{"formula": "CoSnZn", "sg": "Amm2, no. 38", "xc": "MACE-MPA-0 (machine-learned potential)", "ΔEf [eV/atom]": -0.1}
{"formula": "Co₈Lu₂NbV", "sg": "P4̄m2, no. 115", "case": "superlattice period 1 + 1", "xc": "DFT (LDA)", "electronic density of states near the Fermi level (within about 0.4 eV) [states/eV per atom]": 1.431, "largest on-site spin moment [Bohr magnetons]": 0.000}
{"formula": "potassium tantalate (KTaO₃)", "sg": "Pm3̄m, no. 221", "xc": "DFT-r2SCAN", "theoretical energy gap [eV]": 2.6, "experiment": "band gap 3.6 eV (powder, diffuse reflectance absorption spectroscopy)"}
{"formula": "magnesium zirconate (MgZrO₃)", "sg": "R3c, no. 161", "xc": "DFT-HSE06", "conduction-band effective mass [m_e]": 1.61}
{"formula": "AgCu", "sg": "R-3m", "xc": "PET-OMat-S (machine-learned potential)", "Voigt–Reuss–Hill shear modulus [GPa]": 28.47, "isotropic Young's modulus in the Voigt–Reuss–Hill (VRH) scheme [GPa]": 78.42, "elastic modulus C11 [GPa]": 153.2, "elastic modulus C12 [GPa]": 86.55, "elastic modulus C13 [GPa]": 77.65, "elastic modulus C33 [GPa]": 168.2}
{"formula": "Ca₂CdPt₂", "sg": "Immm, no. 71", "xc": "DFT-PBEsol", "average volume per atom [Å3/atom]": 22}
{"formula": "Nb₂NiPt", "sg": "Pmm2, no. 25", "case": "superlattice period 3 + 3", "xc": "DFT-r2SCAN", "electronic density of states near the Fermi level (within about 0.4 eV) [states/eV per atom]": 0.872}
{"formula": "SrCaCo4Ga4", "sg": "P2/c", "case": "2 + 2 superlattice", "xc": "MACE-MPA-0 (machine-learned potential)", "ΔEf [eV/atom]": -0.2}
{"formula": "tetragonal zircon BiVO4", "sg": "I41/amd", "xc": "vdW-DF3-opt1", "theoretical energy gap [eV]": 2.7}
{"formula": "EuLiTeF", "sg": "P4/nmm", "xc": "SevenNet-0 (machine-learned potential)", "average volume per atom [Å3/atom]": 22}
{"formula": "Al₂Co₂GeSi", "sg": "P4/nmm, no. 129", "case": "superlattice period 2 + 2", "xc": "DFT-PBEsol", "average volume per atom [Å3/atom]": 13}
{"formula": "tantalum nitride (TaN)", "sg": "P6₃/mmc, no. 194", "xc": "HISS", "theoretical energy gap [eV]": 0.0, "experiment": "TaN (ε, hexagonal B35): band gap 0 eV (a metal, no gap)"}
{"formula": "orthorhombic germanium monosulfide", "sg": "Pnma, no. 62", "xc": "WC", "theoretical energy gap [eV]": 1.0, "experiment": "band gap 1.8 eV (orthorhombic)"}
{"formula": "A15 AuTa₃", "sg": "Pm3̄n, no. 223", "xc": "DFT-r2SCAN", "electronic density of states near the Fermi level (within about 0.4 eV) [states/eV per atom]": 1.079}
{"formula": "PdTaV", "sg": "P4mm, no. 99", "case": "superlattice period 1 + 1", "xc": "DFT-PBEsol", "ΔEf [eV/atom]": -0.2}
{"formula": "AlHfInTi", "sg": "P4mm, no. 99", "xc": "MVS", "theoretical energy gap [eV]": 0.0}
{"formula": "Ge₂TaTiV₂", "sg": "P4mm, no. 99", "xc": "MS2", "electronic density of states near the Fermi level (within about 0.4 eV) [states/eV per atom]": 0.476}
{"formula": "AuGeInS₄", "sg": "I4̄, no. 82", "xc": "DFT (LDA)", "theoretical energy gap [eV]": 0.9}
{"formula": "MoSe₈WZr₂", "sg": "Pm, no. 6", "case": "superlattice period 2 + 2", "xc": "r²SCAN+D3(BJ)", "ρ [g cm⁻³]": 6.743, "mean NN distance [Å]": 2.574, "cell length a [Å]": 6.094, "b-axis lattice constant [Å]": 3.464, "unit-cell parameter c [Å]": 25.57, "lattice parameter β (conventional cell) [degrees]": 93.60}
{"formula": "AlSnTa₃Zr", "sg": "Amm2, no. 38", "case": "superlattice period 2 + 2", "xc": "DFT-r2SCAN", "average volume per atom [Å3/atom]": 19}
{"formula": "BrClIn₂", "sg": "P4/mmm, no. 123", "case": "superlattice period 1 + 1", "xc": "DFT-r2SCAN", "theoretical energy gap [eV]": 1.1}
{"formula": "BaSrCa4SeTe5", "sg": "Cm", "case": "1 + 1 superlattice", "xc": "DFT-HSE06", "ΔEf [eV/atom]": -1.9}
{"formula": "silver indium selenide (AgInSe₂)", "sg": "R3̄m, no. 166", "xc": "RPA@r²SCAN", "remark": "doubtful: it includes the strain energy of another functional's geometry", "ΔEf [eV/atom]": -0.4, "experiment": "AgInSe2 (I-42d): formation enthalpy -241.8 kJ/mol, or -0.6265 eV/atom"}
{"formula": "CaO₂Sr", "sg": "R3̄m, no. 166", "case": "superlattice period 2 + 2", "xc": "DFT-PBEsol", "θD^el [K]": 521.8}